Relaxed structures from a DFT study of Au on La's site in La2O3 (P-3m1)

They can include metastable forms and reference structures, such as a clean host or a free molecule. Learned potentials proposed many of the starting structures, and made any amorphous part.

A periodic cell (AuLa47O72), relaxed in r2SCAN:
120
Lattice="-11.8058 -6.8161 0 0 -13.6322 0 -7.8705 0 12.2532" pbc="T T T"
O -5.925 -17.042 0.013
O -7.884 -13.631 0.013
O -9.849 -10.217 0.005
O -7.849 -6.838 0.012
O -0.005 -6.772 0.006
O -9.973 -17.109 0.21
La -9.782 -14.671 1.486
La -5.87 -14.742 1.506
La -11.815 -11.362 1.498
La -7.845 -11.333 1.49
La -3.889 -11.321 1.501
La -9.882 -7.997 1.479
La -5.928 -7.954 1.5
La -2.035 -7.947 1.468
La -7.772 -4.541 1.49
La -3.915 -4.526 1.489
La -1.924 -1.083 1.504
Au -10.939 -17.662 1.938
O -11.839 -15.891 2.036
O -9.861 -5.7 2.041
O -7.854 -15.892 2.136
O -2.115 -12.561 2.168
O -9.823 -12.457 2.165
O -5.882 -12.478 2.152
O -11.813 -9.109 2.208
O -7.891 -9.084 2.171
O -3.962 -9.054 2.203
O -5.875 -5.679 2.169
O -1.978 -5.67 2.161
O -3.912 -2.255 2.153
O -11.726 -18.112 3.744
O -13.759 -14.755 3.926
O -9.844 -14.747 3.902
O -7.851 -11.352 3.944
O -9.845 -7.928 3.942
O -7.874 -4.56 3.912
O -3.939 -4.532 3.946
O -5.907 -14.768 3.95
O -11.803 -11.365 3.964
O -3.943 -11.317 3.987
O -13.759 -7.943 3.998
O -5.924 -7.945 3.968
La -13.751 -19.27 4.495
La -7.883 -15.907 4.59
La -11.811 -15.842 4.637
La -13.776 -12.48 4.6
La -9.818 -12.472 4.615
La -5.893 -12.49 4.603
La -11.805 -9.092 4.624
La -7.884 -9.087 4.609
La -3.934 -9.056 4.619
La -9.819 -5.695 4.646
La -5.892 -5.679 4.619
La -3.926 -2.266 4.6
O -9.883 -17.044 6.046
O -13.665 -17.011 6.051
O -11.798 -13.662 6.1
O -7.893 -13.625 6.104
O -3.975 -13.608 6.138
O -13.789 -10.238 6.097
O -9.817 -10.224 6.101
O -7.909 -6.808 6.116
O -3.934 -6.825 6.105
O -11.781 -6.672 6.05
O -5.932 -3.442 6.103
O -5.922 -10.214 6.174
La -13.775 -14.765 7.625
La -9.85 -14.74 7.64
La -15.752 -11.377 7.619
La -11.813 -11.347 7.622
La -13.817 -7.922 7.59
La -9.832 -7.926 7.637
La -11.835 -4.528 7.626
La -7.865 -4.549 7.624
La -5.92 -1.133 7.617
La -15.81 -18.205 7.653
La -7.888 -11.351 7.662
La -5.93 -7.997 7.67
O -15.748 -9.103 8.239
O -11.826 -9.054 8.206
O -7.894 -2.275 8.248
O -15.736 -15.92 8.296
O -11.815 -15.887 8.291
O -13.777 -12.504 8.267
O -9.85 -12.477 8.306
O -5.943 -12.506 8.327
O -7.899 -9.088 8.333
O -5.908 -5.73 8.287
O -13.826 -5.647 8.288
O -9.853 -5.647 8.268
O -11.832 -11.364 10.033
O -17.693 -7.966 10.037
O -13.826 -7.919 10.015
O -9.849 -7.908 10.041
O -7.863 -4.582 10.041
O -13.795 -14.769 10.072
O -9.872 -14.745 10.052
O -15.759 -11.375 10.059
O -7.901 -11.361 10.129
O -11.843 -4.537 10.078
O -15.829 -18.166 10.165
O -17.733 -14.84 10.165
La -15.707 -15.889 10.728
La -11.795 -15.888 10.736
La -17.729 -12.515 10.729
La -13.767 -12.482 10.727
La -15.744 -9.095 10.71
La -11.832 -9.072 10.697
La -13.812 -5.682 10.725
La -9.856 -5.652 10.723
La -7.889 -2.272 10.715
La -17.806 -19.381 10.825
La -9.858 -12.484 10.802
La -7.982 -9.114 10.83
O -10.101 -10.031 12.086
O -7.855 -0.294 12.092
O -11.837 -13.631 12.181
O -13.824 -10.191 12.219
O -11.819 -6.815 12.25
O -9.848 -3.445 12.208

A periodic cell (AuLa47O72, charge +2), relaxed in r2SCAN:
120
Lattice="-11.8058 -6.8161 0 0 -13.6322 0 -7.8705 0 12.2532" pbc="T T T"
O -5.914 -17.027 0.006
O -7.88 -13.609 0.015
O -9.859 -10.213 0.004
O -7.843 -6.828 0.011
O -1.931 -3.354 0.032
O -3.882 -13.552 0.096
O -5.842 -10.254 0.058
O -9.928 -17.103 0.22
O -0.791 -12.858 0.7
La -3.982 -11.259 1.387
La -1.961 -1.244 1.431
La -9.777 -14.68 1.51
La -5.864 -14.719 1.514
La -11.798 -11.375 1.525
La -7.852 -11.347 1.516
La -9.837 -8.004 1.526
La -2.032 -7.963 1.47
La -5.923 -7.94 1.509
La -3.918 -4.554 1.507
La -7.767 -4.518 1.509
Au -10.947 -17.683 1.916
O -11.837 -15.905 2.006
O -9.838 -5.707 2.042
O -7.835 -15.869 2.155
O -9.817 -12.462 2.202
O -5.886 -12.454 2.164
O -11.803 -9.109 2.201
O -7.88 -9.087 2.178
O -3.979 -9.059 2.203
O -5.872 -5.678 2.182
O -1.97 -5.68 2.168
O -3.934 -2.284 2.159
O -11.856 -18.188 3.658
O -3.751 -11.425 3.783
O -13.777 -7.78 3.824
O -13.755 -14.776 3.922
O -9.848 -14.755 3.927
O -9.835 -7.928 3.945
O -7.873 -4.545 3.931
O -5.884 -14.739 3.961
O -7.831 -11.355 3.977
O -11.807 -11.346 4.003
O -5.91 -7.955 3.975
O -3.926 -4.526 3.964
La -11.805 -15.879 4.614
La -7.859 -15.889 4.596
La -13.779 -12.504 4.6
La -9.814 -12.467 4.637
La -5.826 -12.462 4.581
La -11.831 -9.051 4.604
La -7.873 -9.084 4.624
La -3.919 -9.099 4.594
La -9.835 -5.675 4.617
La -5.885 -5.685 4.622
La -3.904 -2.244 4.589
La -13.733 -19.272 4.811
O -9.949 -17.091 6.036
O -11.804 -6.68 6.043
O -15.68 -20.36 6.11
O -13.689 -17.06 6.064
O -11.813 -13.693 6.11
O -7.853 -13.644 6.14
O -5.781 -10.265 6.111
O -9.811 -10.191 6.109
O -13.807 -10.091 6.072
O -7.908 -6.792 6.116
O -3.923 -6.846 6.101
O -5.913 -3.409 6.123
La -13.761 -14.727 7.618
La -9.863 -14.731 7.639
La -7.866 -11.363 7.65
La -15.774 -11.329 7.616
La -11.797 -11.321 7.599
La -9.794 -7.948 7.629
La -7.862 -4.576 7.608
La -5.958 -1.117 7.63
La -15.774 -18.168 7.709
La -5.879 -7.976 7.663
La -13.818 -7.942 7.667
La -11.784 -4.52 7.685
O -13.793 -12.454 8.232
O -9.844 -12.467 8.246
O -11.809 -9.039 8.225
O -15.701 -15.887 8.333
O -11.817 -15.885 8.317
O -5.904 -12.495 8.345
O -15.795 -9.059 8.292
O -7.843 -9.093 8.297
O -9.834 -5.675 8.296
O -5.895 -5.715 8.29
O -13.783 -5.648 8.318
O -7.906 -2.295 8.257
O -11.841 -11.35 10.009
O -7.863 -4.569 10.044
O -13.755 -14.714 10.099
O -9.861 -14.742 10.082
O -15.755 -11.331 10.075
O -7.876 -11.341 10.107
O -17.766 -7.929 10.12
O -13.835 -7.936 10.076
O -9.803 -7.937 10.057
O -11.792 -4.524 10.128
O -15.796 -18.139 10.181
O -17.715 -14.828 10.169
La -11.802 -15.888 10.733
La -17.716 -12.509 10.742
La -13.79 -12.439 10.694
La -15.798 -9.056 10.739
La -11.812 -9.056 10.69
La -9.823 -5.697 10.739
La -7.906 -2.334 10.68
La -17.744 -19.303 10.807
La -15.672 -15.848 10.754
La -9.867 -12.437 10.772
La -7.925 -9.107 10.821
La -13.782 -5.674 10.76
O -10.174 -10.071 12.149
O -7.878 -0.208 12.144
O -19.669 -13.569 12.25
O -11.806 -6.815 12.248

A periodic cell (AuLa47O72, charge +4), relaxed in r2SCAN with forces of up to 0.23 eV/Å left:
120
Lattice="-11.8058 -6.8161 0 0 -13.6322 0 -7.8705 0 12.2532" pbc="T T T"
O -9.829 -10.232 -0.001
O -11.815 -19.964 0.15
O -11.776 -13.86 0.129
O -3.757 -13.504 0.119
O -8.055 -6.754 0.117
O -10.242 -17.301 0.159
O -1.532 -10.468 0.155
Au -11.795 -18.184 1.253
La -9.903 -14.84 1.533
La -5.885 -14.768 1.476
La -11.797 -11.386 1.493
La -7.854 -11.393 1.515
La -3.853 -11.395 1.527
La -9.829 -7.962 1.479
La -5.901 -7.97 1.495
La -1.932 -7.991 1.475
La -7.972 -4.596 1.523
La -3.939 -4.54 1.465
La -1.937 -1.033 1.512
O -11.825 -9.067 2.048
O -7.891 -15.938 2.07
O -7.867 -9.113 2.147
O -3.901 -9.126 2.07
O -5.944 -5.671 2.096
O -1.968 -5.707 2.092
O -3.888 -2.246 2.089
O -9.829 -12.552 2.154
O -5.854 -12.49 2.155
O -11.814 -16.401 2.295
O -1.517 -12.239 2.309
O -10.27 -5.486 2.286
O -13.78 -14.737 3.838
O -9.875 -14.795 3.908
O -5.899 -14.788 3.91
O -11.802 -11.352 3.909
O -3.878 -11.413 3.89
O -9.811 -8.027 3.855
O -5.874 -7.97 3.916
O -13.788 -7.881 3.859
O -7.909 -4.6 3.882
O -3.947 -4.532 3.885
O -7.851 -11.403 4.002
La -7.836 -15.916 4.541
La -13.799 -12.466 4.565
La -9.852 -12.512 4.589
La -5.845 -12.519 4.589
La -11.835 -9.08 4.569
La -7.828 -9.125 4.587
La -3.909 -9.111 4.573
La -5.891 -5.679 4.567
La -3.903 -2.269 4.559
La -13.77 -19.324 4.73
La -11.898 -15.734 4.682
La -9.723 -5.889 4.672
O -10.769 -17.613 5.593
O -15.603 -20.4 6.013
O -13.729 -17.067 5.972
O -11.85 -13.68 6.029
O -11.825 -6.801 5.964
O -7.908 -6.815 6.027
O -7.893 -13.772 6.147
O -15.674 -13.631 6.094
O -13.797 -10.162 6.052
O -9.904 -10.176 6.141
O -5.791 -10.214 6.106
O -5.94 -3.477 6.093
O -9.618 -3.309 6.263
La -15.738 -11.374 7.614
La -7.86 -11.372 7.562
La -11.792 -11.281 7.629
La -5.818 -8.019 7.633
La -13.872 -7.944 7.645
La -5.995 -1.2 7.641
La -15.768 -18.158 7.657
La -13.71 -14.693 7.662
La -9.783 -14.729 7.708
La -9.846 -8.027 7.669
La -7.801 -4.681 7.688
La -11.841 -4.577 7.733
O -9.863 -12.476 8.235
O -5.882 -12.548 8.21
O -7.834 -9.078 8.221
O -15.62 -15.888 8.308
O -11.753 -15.908 8.302
O -13.73 -12.436 8.296
O -15.81 -9.094 8.286
O -11.892 -9.017 8.306
O -5.841 -5.777 8.313
O -13.817 -5.663 8.328
O -9.853 -5.742 8.301
O -7.896 -2.411 8.325
O -7.855 -11.37 9.909
O -17.639 -14.883 10.133
O -13.653 -14.696 10.117
O -15.739 -11.37 10.069
O -11.744 -11.27 10.12
O -9.853 -8.063 10.147
O -17.823 -7.973 10.131
O -13.896 -7.906 10.119
O -7.833 -4.713 10.13
O -15.806 -18.127 10.152
O -9.739 -14.739 10.159
O -11.82 -4.567 10.152
La -17.759 -19.322 10.7
La -15.562 -15.841 10.731
La -9.797 -12.448 10.712
La -7.841 -9.152 10.703
La -15.828 -9.123 10.746
La -11.959 -9.002 10.727
La -7.886 -2.48 10.738
La -11.72 -15.923 10.769
La -17.617 -12.601 10.767
La -13.731 -12.404 10.753
La -9.879 -5.753 10.763
La -13.823 -5.631 10.787
O -13.76 -17.002 12.195
O -15.707 -13.627 12.224
O -13.783 -10.23 12.202
O -11.813 -6.863 12.222
O -9.812 -3.461 12.155

A periodic cell (AuLa47O72, charge -2), relaxed in r2SCAN:
120
Lattice="-11.8058 -6.8161 0 0 -13.6322 0 -7.8705 0 12.2532" pbc="T T T"
O -11.805 -13.648 0.027
O -3.886 -13.622 0.01
O -7.867 -6.774 0.017
O -3.958 -6.804 0.011
O -5.887 -3.416 0.022
La -9.818 -14.775 1.482
La -5.859 -14.747 1.493
La -11.82 -11.392 1.496
La -7.855 -11.354 1.476
La -3.841 -11.343 1.526
La -9.888 -7.974 1.481
La -2.023 -7.97 1.485
La -5.93 -7.925 1.498
La -7.854 -4.511 1.489
La -3.932 -4.528 1.482
La -1.917 -1.071 1.528
Au -11.031 -17.727 2.089
O -9.821 -12.504 2.141
O -5.877 -12.469 2.136
O -7.89 -9.088 2.146
O -11.887 -15.909 2.159
O -7.831 -15.874 2.151
O -11.806 -9.135 2.183
O -3.98 -9.06 2.187
O -9.874 -5.738 2.158
O -5.91 -5.653 2.167
O -1.983 -5.691 2.162
O -3.905 -2.256 2.16
O -2.028 -12.531 2.282
O -13.78 -14.767 3.947
O -9.855 -14.769 3.918
O -5.876 -14.743 3.928
O -11.802 -11.415 3.943
O -7.868 -11.359 3.919
O -9.846 -7.953 3.939
O -5.955 -7.919 3.949
O -7.887 -4.55 3.926
O -3.938 -4.535 3.939
O -3.952 -11.322 3.984
O -13.753 -7.977 3.993
La -13.823 -19.334 4.603
La -11.822 -15.859 4.639
La -7.865 -15.896 4.606
La -13.785 -12.499 4.604
La -9.823 -12.506 4.597
La -5.902 -12.483 4.595
La -11.795 -9.127 4.636
La -7.887 -9.092 4.599
La -3.966 -9.053 4.638
La -9.813 -5.713 4.641
La -5.911 -5.658 4.607
La -3.932 -2.267 4.603
O -11.825 -18.182 4.999
O -11.792 -13.673 6.096
O -7.865 -13.617 6.094
O -3.95 -13.616 6.09
O -13.767 -10.264 6.107
O -9.825 -10.255 6.103
O -5.95 -10.199 6.119
O -7.918 -6.796 6.093
O -3.954 -6.794 6.093
O -5.906 -3.396 6.08
O -14.03 -16.847 6.224
O -11.771 -7.129 6.225
O -9.57 -3.248 6.2
La -11.812 -4.541 7.521
La -15.75 -18.131 7.628
La -13.802 -14.794 7.636
La -9.802 -14.78 7.639
La -15.734 -11.361 7.616
La -13.729 -7.969 7.609
La -7.879 -4.489 7.623
La -5.868 -1.095 7.647
La -11.793 -11.409 7.655
La -7.875 -11.35 7.657
La -9.871 -7.965 7.652
La -5.956 -7.933 7.653
O -11.8 -15.932 8.229
O -13.755 -5.664 8.201
O -9.865 -5.653 8.226
O -15.812 -15.857 8.327
O -13.785 -12.499 8.281
O -9.813 -12.493 8.318
O -5.92 -12.468 8.313
O -11.808 -9.168 8.329
O -15.731 -9.096 8.258
O -7.885 -9.103 8.324
O -5.901 -5.656 8.261
O -7.803 -2.227 8.332
O -15.72 -18.189 10.043
O -13.794 -7.913 10.04
O -13.727 -14.759 10.08
O -9.86 -14.772 10.058
O -17.773 -14.711 10.062
O -15.74 -11.357 10.062
O -11.808 -11.429 10.072
O -7.873 -11.356 10.135
O -17.644 -7.908 10.075
O -9.839 -7.921 10.071
O -7.884 -4.572 10.059
O -11.816 -4.541 10.071
La -15.769 -15.882 10.729
La -11.78 -15.914 10.719
La -17.718 -12.478 10.72
La -13.767 -12.492 10.734
La -15.722 -9.079 10.719
La -11.813 -9.119 10.742
La -13.771 -5.665 10.7
La -9.857 -5.667 10.71
La -7.85 -2.251 10.743
La -17.719 -19.28 10.805
La -9.812 -12.496 10.818
La -7.883 -9.102 10.812
O -17.479 -16.869 12.037
O -10.102 -10.095 12.123
O -7.87 -0.282 12.12
O -15.744 -13.614 12.239
O -17.71 -10.226 12.234
O -13.818 -10.186 12.2
O -9.849 -3.461 12.227

A periodic cell (AuLa47O72, charge -4), relaxed in r2SCAN:
120
Lattice="-11.8058 -6.8161 0 0 -13.6322 0 -7.8705 0 12.2532" pbc="T T T"
La -9.871 -14.886 1.514
La -5.862 -14.777 1.489
La -11.807 -11.389 1.489
La -7.878 -11.444 1.453
La -3.883 -11.325 1.5
La -1.989 -8.014 1.505
La -3.863 -4.518 1.461
La -1.9 -1.066 1.517
La -9.803 -7.919 1.589
La -6.045 -7.863 1.56
La -7.86 -4.6 1.591
Au -10.954 -18.652 1.835
O -9.847 -12.553 2.133
O -5.881 -12.489 2.134
O -7.898 -9.232 2.093
O -5.787 -5.593 2.136
O -7.823 -15.897 2.174
O -11.843 -15.8 2.237
O -2.072 -12.522 2.237
O -11.796 -9.135 2.177
O -4.024 -9.045 2.158
O -1.962 -5.718 2.17
O -3.893 -2.259 2.155
O -8.264 -6.598 2.779
O -5.851 -14.718 3.932
O -11.819 -11.428 3.939
O -7.884 -11.369 3.924
O -13.81 -14.789 3.978
O -9.825 -14.771 3.973
O -3.949 -11.329 3.961
O -13.774 -7.959 3.977
O -5.913 -7.956 3.959
O -3.929 -4.539 3.957
O -9.979 -8.078 4.072
O -7.834 -4.375 4.083
La -7.899 -9.054 4.535
La -13.778 -19.317 4.565
La -11.796 -15.907 4.562
La -13.799 -12.526 4.607
La -9.838 -12.5 4.599
La -5.903 -12.456 4.595
La -3.967 -9.079 4.627
La -9.675 -5.781 4.595
La -5.944 -5.683 4.553
La -3.939 -2.275 4.607
La -7.833 -15.812 4.652
La -11.883 -9.167 4.656
O -11.752 -18.213 4.883
O -11.801 -13.645 6.112
O -7.841 -13.572 6.109
O -3.941 -13.604 6.127
O -13.806 -10.257 6.101
O -5.951 -10.22 6.097
O -7.884 -6.837 6.079
O -3.966 -6.802 6.089
O -5.836 -3.332 6.137
O -14 -16.934 6.204
O -9.856 -10.329 6.157
O -11.853 -7.104 6.281
O -9.615 -3.232 6.274
La -11.801 -4.56 7.467
La -15.739 -18.149 7.633
La -13.804 -14.805 7.603
La -9.83 -14.796 7.633
La -15.753 -11.352 7.603
La -7.884 -11.362 7.644
La -9.898 -7.995 7.621
La -13.743 -7.948 7.628
La -5.959 -7.939 7.623
La -7.887 -4.474 7.602
La -11.786 -11.425 7.661
La -5.858 -1.095 7.669
O -11.827 -15.942 8.212
O -13.757 -5.655 8.241
O -9.853 -5.685 8.183
O -5.917 -5.659 8.236
O -15.807 -15.87 8.296
O -13.797 -12.507 8.259
O -9.811 -12.509 8.337
O -5.916 -12.464 8.322
O -11.828 -9.178 8.328
O -15.732 -9.094 8.3
O -7.893 -9.109 8.298
O -7.802 -2.219 8.325
O -13.739 -14.768 10.03
O -9.886 -14.805 10.033
O -17.771 -14.715 10.018
O -15.762 -11.372 10.044
O -9.854 -7.941 10.024
O -7.898 -4.576 10.017
O -11.792 -4.544 10.033
O -15.731 -18.178 10.056
O -11.81 -11.433 10.071
O -7.877 -11.353 10.123
O -17.657 -7.912 10.093
O -13.798 -7.913 10.054
La -15.774 -15.883 10.733
La -11.812 -15.926 10.691
La -17.741 -12.491 10.702
La -13.78 -12.503 10.716
La -15.727 -9.091 10.739
La -13.758 -5.655 10.713
La -9.861 -5.699 10.685
La -17.718 -19.276 10.817
La -9.806 -12.521 10.812
La -11.829 -9.114 10.755
La -7.884 -9.101 10.797
La -7.854 -2.259 10.751
O -17.533 -16.784 12.041
O -13.822 -10.242 12.145
O -10.101 -10.073 12.128
O -7.987 -0.282 12.055
O -15.695 -13.634 12.196
O -11.78 -13.646 12.236
O -17.735 -10.294 12.199
O -15.741 -6.776 12.175
O -11.812 -6.758 12.186
O -7.902 -6.844 12.205
O -9.815 -3.485 12.233
O -13.716 -3.39 12.22

A periodic cell (AuLa47O72, charge -3, atomic moments summing to 0.7 μB), relaxed in r2SCAN:
120
Lattice="-11.8058 -6.8161 0 0 -13.6322 0 -7.8705 0 12.2532" pbc="T T T"
O -3.887 -13.637 0.016
O -0.022 -6.865 0.014
O -7.89 -6.781 0.01
Au -11.784 -18.166 1.032
La -9.842 -14.846 1.546
La -5.858 -14.761 1.527
La -11.812 -11.408 1.523
La -7.868 -11.366 1.504
La -3.869 -11.332 1.548
La -9.895 -7.917 1.547
La -5.937 -7.93 1.524
La -7.918 -4.519 1.55
La -3.937 -4.547 1.504
La -1.914 -1.111 1.546
La -1.963 -8.016 1.551
O -7.809 -15.876 2.237
O -9.82 -12.531 2.163
O -5.885 -12.475 2.165
O -11.803 -9.161 2.238
O -7.902 -9.094 2.165
O -3.991 -9.055 2.238
O -5.918 -5.661 2.185
O -1.981 -5.711 2.185
O -3.901 -2.275 2.185
O -11.805 -15.769 2.313
O -2.092 -12.575 2.311
O -9.708 -5.756 2.313
O -7.87 -11.364 3.948
O -13.811 -14.775 4.02
O -9.79 -14.775 4.013
O -5.844 -14.735 3.97
O -11.802 -11.432 3.969
O -3.955 -11.322 4.018
O -13.749 -7.991 4.018
O -9.864 -7.994 4.016
O -5.962 -7.926 3.97
O -7.85 -4.511 4.018
O -3.933 -4.549 3.953
La -13.812 -19.338 4.627
La -11.801 -15.864 4.629
La -13.789 -12.511 4.632
La -9.822 -12.511 4.624
La -5.9 -12.48 4.626
La -7.89 -9.098 4.623
La -9.797 -5.709 4.63
La -5.898 -5.665 4.631
La -3.917 -2.288 4.63
La -7.818 -15.885 4.67
La -11.809 -9.15 4.671
La -3.979 -9.058 4.671
O -11.804 -18.182 4.823
O -11.798 -13.644 6.138
O -7.825 -13.614 6.132
O -13.787 -10.277 6.116
O -9.836 -10.281 6.134
O -5.944 -10.203 6.134
O -15.737 -6.814 6.135
O -7.878 -6.821 6.137
O -3.969 -6.783 6.12
O -5.856 -3.399 6.119
O -13.987 -16.915 6.257
O -11.808 -7.074 6.258
O -9.612 -3.29 6.254
La -11.803 -4.549 7.511
La -15.733 -18.144 7.649
La -13.783 -14.801 7.636
La -13.744 -7.954 7.635
La -9.871 -7.969 7.647
La -7.886 -4.525 7.636
La -9.803 -14.799 7.651
La -15.74 -11.364 7.651
La -11.787 -11.418 7.674
La -7.869 -11.366 7.661
La -5.956 -7.944 7.674
La -5.86 -1.097 7.675
O -11.793 -15.939 8.244
O -13.748 -5.662 8.242
O -9.867 -5.676 8.245
O -15.792 -15.861 8.327
O -13.783 -12.505 8.301
O -9.816 -12.515 8.325
O -5.9 -12.476 8.324
O -11.819 -9.162 8.326
O -15.731 -9.101 8.302
O -7.89 -9.105 8.323
O -5.898 -5.673 8.301
O -7.798 -2.255 8.328
O -15.725 -18.184 10.069
O -17.77 -14.754 10.094
O -13.704 -14.762 10.066
O -9.844 -14.781 10.069
O -15.74 -11.365 10.092
O -11.789 -11.429 10.095
O -7.87 -11.365 10.062
O -17.658 -7.911 10.096
O -13.813 -7.906 10.064
O -9.839 -7.946 10.067
O -7.889 -4.612 10.065
O -11.801 -4.547 10.057
La -11.778 -15.929 10.733
La -13.76 -5.655 10.731
La -9.864 -5.696 10.731
La -17.713 -19.281 10.82
La -15.731 -15.873 10.752
La -17.718 -12.506 10.756
La -13.763 -12.508 10.754
La -9.802 -12.513 10.825
La -15.735 -9.081 10.756
La -11.837 -9.103 10.752
La -7.895 -9.115 10.82
La -7.844 -2.302 10.755
O -17.336 -16.837 12.184
O -15.678 -13.618 12.228
O -17.72 -10.289 12.228
O -13.819 -10.187 12.228
O -10.202 -10.018 12.185
O -11.86 -6.768 12.249
O -13.696 -3.388 12.248
O -7.872 -0.425 12.183
O -9.841 -3.489 12.252

A periodic cell (AuLa47O72, charge -1, atomic moments summing to 0.9 μB), relaxed in r2SCAN:
120
Lattice="-11.8058 -6.8161 0 0 -13.6322 0 -7.8705 0 12.2532" pbc="T T T"
O -7.892 -13.626 0.019
O -9.848 -10.229 0.005
O -3.954 -6.811 0.007
O -5.913 -3.416 0.031
La -9.791 -14.715 1.5
La -5.868 -14.745 1.512
La -11.819 -11.374 1.505
La -7.856 -11.339 1.493
La -3.884 -11.331 1.518
La -9.886 -7.987 1.49
La -2.028 -7.958 1.491
La -5.931 -7.943 1.509
La -7.807 -4.52 1.508
La -3.921 -4.531 1.502
La -1.925 -1.09 1.521
Au -10.973 -17.686 1.953
O -11.85 -15.855 2.083
O -9.83 -5.731 2.079
O -7.838 -15.881 2.18
O -2.104 -12.564 2.204
O -9.828 -12.473 2.175
O -5.887 -12.476 2.156
O -11.811 -9.12 2.214
O -7.892 -9.082 2.175
O -3.969 -9.059 2.212
O -5.887 -5.672 2.185
O -1.979 -5.679 2.178
O -3.914 -2.26 2.169
O -9.847 -14.752 3.936
O -7.86 -11.353 3.943
O -7.877 -4.554 3.947
O -13.774 -14.761 3.957
O -5.894 -14.757 3.96
O -11.806 -11.379 3.971
O -3.95 -11.32 3.993
O -13.759 -7.962 4.008
O -9.849 -7.94 3.957
O -5.932 -7.94 3.976
O -3.94 -4.535 3.96
O -11.781 -18.146 4.091
La -13.778 -19.296 4.544
La -11.818 -15.857 4.633
La -7.876 -15.9 4.616
La -13.78 -12.488 4.619
La -9.82 -12.48 4.624
La -5.901 -12.485 4.611
La -11.806 -9.102 4.641
La -7.886 -9.091 4.618
La -3.947 -9.064 4.641
La -9.827 -5.697 4.638
La -5.899 -5.675 4.63
La -3.932 -2.268 4.615
O -13.779 -16.979 6.143
O -9.805 -17.003 6.126
O -11.796 -13.651 6.127
O -7.88 -13.614 6.109
O -3.971 -13.614 6.141
O -13.781 -10.247 6.116
O -9.822 -10.235 6.106
O -11.78 -6.813 6.141
O -7.905 -6.816 6.133
O -3.942 -6.817 6.115
O -5.921 -3.419 6.107
O -5.936 -10.217 6.154
La -15.776 -18.186 7.646
La -13.794 -14.787 7.641
La -15.742 -11.37 7.629
La -11.806 -11.376 7.647
La -13.781 -7.939 7.604
La -9.846 -7.938 7.65
La -11.828 -4.535 7.609
La -7.878 -4.526 7.629
La -5.9 -1.114 7.637
La -9.841 -14.753 7.65
La -7.883 -11.352 7.672
La -5.945 -7.968 7.669
O -15.773 -15.908 8.303
O -11.815 -15.9 8.287
O -13.78 -12.512 8.286
O -9.834 -12.485 8.325
O -5.933 -12.487 8.332
O -15.742 -9.098 8.256
O -11.815 -9.097 8.254
O -7.898 -9.097 8.338
O -13.794 -5.662 8.272
O -9.857 -5.652 8.27
O -5.909 -5.692 8.278
O -7.867 -2.252 8.276
O -13.805 -7.928 10.028
O -7.874 -4.567 10.046
O -15.775 -18.189 10.106
O -17.751 -14.78 10.111
O -13.795 -14.78 10.087
O -9.874 -14.757 10.064
O -15.751 -11.371 10.069
O -11.825 -11.393 10.062
O -7.884 -11.357 10.148
O -17.676 -7.946 10.06
O -9.844 -7.912 10.06
O -11.832 -4.536 10.066
La -15.766 -15.906 10.739
La -11.805 -15.892 10.739
La -17.734 -12.498 10.732
La -13.771 -12.5 10.74
La -15.734 -9.088 10.722
La -11.815 -9.095 10.72
La -13.796 -5.688 10.723
La -9.848 -5.656 10.728
La -7.877 -2.258 10.729
La -17.764 -19.34 10.828
La -9.834 -12.49 10.818
La -7.943 -9.106 10.833
O -10.094 -10.052 12.109
O -7.868 -0.286 12.108
O -17.598 -16.963 12.237
O -11.824 -13.64 12.212
O -13.824 -10.19 12.228
O -9.847 -3.453 12.228
O -15.706 -6.832 12.252
O -7.875 -6.769 12.252
